{"formula": "Ga5AlSb6", "sg": "P3m1, #156", "case": "(11-20)-plane biaxial strain: +0.75%", "xc": "DFT-PBEsol", "strain energy per atom [meV atom⁻¹]": 1.024, "average in-plane stress (tensile positive) [GPa]": 0.764}
{"formula": "MnZn", "sg": "Pm-3m, #221", "xc": "BLYP", "mean atomic volume [Å³/atom]": 14.2, "experimental value": "volume 14.47 Å³/atom (diffraction)"}
{"formula": "ZnIn2S2Se2", "sg": "Cmm2, #35", "xc": "SevenNet-0+D3(BJ) (machine-learned potential)", "mean atomic volume [Å³/atom]": 25.3}
{"formula": "ZrPt2NiGe4", "sg": "Pm, #6", "xc": "PET-OMat-S (machine-learned potential)", "E_form [eV per atom]": -0.41}
{"formula": "WMoO6", "sg": "Cmm2", "xc": "DFT-PBE", "remark": "doubtful", "hole conductivity effective mass (directional harmonic mean) [m0]": 1.737}
{"formula": "ScB4N5", "sg": "R3m", "xc": "PET-OMat-S (machine-learned potential)", "E_form [eV per atom]": -0.88}
{"formula": "Li5TaO5", "sg": "C2/m", "case": "+0.8% uniaxial strain along [100]", "xc": "optB88-vdW", "mean atomic volume [Å³/atom]": 10.0}
{"formula": "ZrSnS2Se2", "sg": "C2, #5", "xc": "DFT-PBE", "shortest Se–neighbor distance in the first coordination shell [angstrom]": 2.553, "maximum distance from Se to its first-shell neighbors [angstrom]": 2.567}
{"formula": "1T-Sc2CCl2", "sg": "P-3m1", "xc": "HSEsol", "theoretical direct band gap [eV]": 1.974}
{"formula": "Ta3Nb3V2N8", "sg": "P3m1, #156", "case": "(0001)-plane biaxial strain: -1.6%", "xc": "MACE-MPA-0 (machine-learned potential)", "mean atomic volume [Å³/atom]": 10.2}
{"formula": "TaNb5N6", "sg": "Cm, #8", "case": "(001)-plane biaxial strain: +1.5%", "xc": "DFT (LDA)", "density of states N(E) averaged over approximately EF ± 0.4 eV [states/eV per atom]": 0.215}
{"formula": "CaCNSb", "sg": "R3m", "case": "on the lattice of CaCNAs", "xc": "HSEsol", "theoretical band gap [eV]": 0.57}